First-principles data

Task: estimate the PBEsol result for K2RbBiCl6 [Fm-3m] (at 4.5 GPa).
Answer: mh* (harmonic average over directions) 0.628 m_0

Q: What does PBE0 give for ordered CdS0.6Se0.4 [R3m, #160] (ε_biax = +2% in the (0001) plane)?
A: The calculated direct gap Eg,dir is 2.296 eV.

Task: estimate the PBEsol result for MgCdZnO3 [P21, #4] (remark: doubtful: it relaxed to a cell whose proportions differ from the given one's by over 8%).
Answer: CBM effective mass 0.20 m_0

Q: What does r²SCAN give for YScAlN3 [Imm2, #44]?
A: The lattice constant a is 3.152 Å, the b lattice parameter is 4.659 Å, the c is 9.499 Å, the calculated density is 4.830 g/cm³, the average nearest-neighbour interatomic distance is 2.157 Å and the minimum first-shell distance around Y is 2.308 Å.

Task: estimate the PBE result for HgSO4 [F-43m, #216].
Answer: CBM effective mass 0.44 m_0

Q: What does GW (G0W0@PBE) give for chlorargyrite (AgCl)?
A: The calculated energy gap is 2.14 eV.
In the lab, it shows a band gap of 3.2 eV (rock-salt, 300 K, indirect).

Q: What does LDA give for tetrataenite (NiFe) (-0.75% uniaxial strain parallel to [001])?
A: The DOS within ~0.2 eV of EF is 0.701 states/eV per atom, the mean Fermi speed is 4.064 10⁵ m/s, the spin polarisation of the electronic states near the Fermi level is -34.99 % and the maximum local spin moment is 2.559 μB.
Experimentally, unstrained NiFe (alloy, Fm-3m) has an ordered moment of 2.6 μB (for Fe, neutron diffuse scattering).

Q: What does PBE+SOC give for Pd3As [I-4, #82]?
A: The DOS within ~0.4 eV of EF is 0.442 states/eV per atom.

Q: What does MACE-MPA-0 (machine-learned potential) give for HfOs [Pm-3m] (+2% biaxial strain in the (111) plane)?
A: The lowest ω_opt(Γ) (< 0 if imaginary) is 120.7 cm-1.

Q: What does TPSS give for tetragonal BaTiO3 [P4mm, #99] (+0.5% uniaxial strain parallel to [001])?
A: The CBM effective mass is 0.66 m_0.
In experiments on unstrained BaTiO3 (P4mm), the electron mass is 6.5 m_e.

Q: What does optB88-vdW give for Li4AuCuSb2 [R3m, #160] (ε_biax = +3% in the (0001) plane)?
A: The atomic volume is 18.2 Å3/atom.

Task: estimate the HSE06@PBE result for PbZrO3 [Amm2, #38] (+1.6% (001) biaxial strain, out-of-plane dimension fixed).
Answer: calculated direct gap Eg,dir 3.970 eV

Q: What does PBEsol give for ZrSnO4 [Cmmm] (remark: without LO-TO splitting)?
A: The ω_max(Γ) is 745 cm-1.

Q: What does LDA give for Cd3Y2In3 [P-6m2, #187] (remark: doubtful: it includes the strain energy of another functional's geometry)?
A: The E_f is -0.12 eV per atom.

Q: What does PBEsol give for SrAl2ZrO6 [R32] (remark: doubtful)?
A: The CBM effective mass is 1.77 m_0.

Q: What does PET-OMat-S (machine-learned potential) give for MgNiSe2 [Cm, #8] (remark: without LO-TO splitting)?
A: The ω_max(Γ) is 296 cm-1.